formula & symmetry & case & lab value & method & remark & result \\
\hline
Au3Cd & Fm-3m & - & - & LDA & doubtful: it includes the strain energy of another functional's geometry & heat of formation -0.1 eV atom⁻¹ \\
ordered Zr0.75Ti0.25O2 & Pmm2 & - & - & LDA & - & unit-cell edge length a 3.514 Å; lattice constant b 7.026 Å; unit-cell parameter c 5.107 Å; D_calc 5.921 g/cc; avg. NN distance r_NN 1.999 Å \\
diplatinum silicide & P63/mmc & external pressure of 3 GPa & Pt2Si (I4/mmm) at ambient pressure: volume = 15.49 Å³/atom (diffraction) & PBE & - & cell volume per atom 15 Å³ per atom \\
CdZnCl4 & C2/m & - & - & PBE & - & CBM effective mass 0.38 m_0 \\
Y3Ga2Al3N8 & Pm & cell parameters taken from In3Ga2Al3N8 & - & SCAN & doubtful: the cell isn't fully relaxed & m_h* (harmonic average over directions) 2.969 m_0 \\
ordered Zr0.5Hf0.5VSi2 & Pmm2 & external pressure of 4 GPa & - & WC & - & near-Fermi-level density of states (DOS, window half-width ≈ 0.2 eV) 0.487 states/eV per atom \\
Pb3NSb & Pm-3m & - & - & PBE & - & wavenumber of the lowest-lying optical phonon at the Brillouin zone centre (negative if imaginary) -213.6 cm^-1 \\
ordered AlP0.5As0.5 & R3m & - & - & PBE & - & calculated E_gap 1.4 eV \\